Crystal & Symmetry & Theory & Volume per atom [Å³/atom] & measured \\
\hline
CsHgF & P4/nmm & r²SCAN & 29.5 & - \\
TiNbRu6 & P4/mmm & WC & 14.1 & - \\
scheelite-type GeHfO₄ & - & PET-OMAD-S (machine-learned potential) & 10.2 & volume = 10.34 Å³/atom (diffraction) \\
Ba2TlSbO6 & I4/m & HSE & 14.8 & - \\